Calculated properties

InGaAl3As5 in Imm2, (100) surface, 8.1 Å film by DFT (PBEsol) => surface formation energy 0.71 J/m^2
A-type Lu₂O₃ in P3̄m1 by r2SCAN meta-GGA (remark: doubtful: it includes the strain energy of another functional's geometry) => E_form -3.77 eV atom⁻¹; vs lab value: Lu2O3 (Ia-3): formation enthalpy = -1878 kJ/mol, or -3.893 eV/atom (powder, 298 K, combustion calorimetry)
(112̄0)-oriented ordered Sn₀.₂₅Si₀.₂₅Ge₀.₅ surface in P3m1, slab thickness 6.2 Å, H-passivated by DFT (PBEsol) => ionisation energy 5.00 eV
InS in P6₃/mmc, isolated sheet, 2-layer slab by MACE-MPA-0+D3(BJ) (machine-learned potential) => energy of cleavage 0.33 J/m^2